Simulation summary

Compound & Space group & Case & Method & Volume [Å³ per atom] & experiment \\
\hline
Nb$_{2}$Ti$_{2}$CN$_{3}$ & Pmmm & (100) biaxial strain, ε = +1% & PET-OMAD-S (machine-learned potential) & 10.3 & - \\
PtCuAl & P3m1 & at 9 GPa & LAK & 13.7 & - \\
IrMnB$_{2}$P$_{2}$ & P1 & - & PBEsol & 11.3 & - \\
TiNbN2 & P4/mmm & +1.6% uniaxial strain along [001] & PBEsol & 10.1 & - \\
Zn$_{3}$Cd$_{2}$MgO$_{6}$ & Cm & - & PBEsol & 13.2 & - \\
In & R-3m & - & LDA & 24.8 & In (I4/mmm): volume 26.02 Å³/atom (diffraction) \\
hexagonal In2GaAlO6 & P-6m2, no. 187 & (0001) biaxial strain, ε = +1% & MACE-MPA-0 (machine-learned potential) & 11.8 & - \\
Ni$_{3}$PdCo$_{3}$Fe & P-4m2 & +1.2% uniaxial strain parallel to [001] & PBEsol & 11.1 & - \\
cubic MoSrO$_{3}$ & Pm-3m & external pressure of 2 GPa & rev-vdW-DF2 & 12.6 & - \\
BN & Fm-3m & - & rVV10 & 5.5 & BN (F-43m): volume 5.91 Å³/atom (diffraction) \\
Ti5SiN8 & F-43m & +2% biaxial strain in the (001) plane & PBE & 10.8 & - \\
Cd$_{2}$SeS & Pmn2$_{1}$ & (001) biaxial strain, ε = +1% & r²SCAN & 27.3 & - \\
zinc-blende SiGe & F-43m & -1% biaxial strain in the (001) plane & LDA & 20.5 & - \\
AlYO$_{3}$ & R-3c & external pressure of 4 GPa & LDA & 9.6 & AlYO3 (P63/mmc) at ambient pressure: volume 12.34 Å³/atom (diffraction) \\
anhydrite (CaSO$_{4}$) & - & (100) biaxial strain, ε = +1% & PET-OMAD-S (machine-learned potential) & 12.8 & unstrained CaSO4 (Cmcm): volume 12.71 Å³/atom (diffraction) \\
Al$_{2}$Y$_{3}$InN$_{6}$ & P3m1 & - & PET-OMAD-S (machine-learned potential) & 15.0 & - \\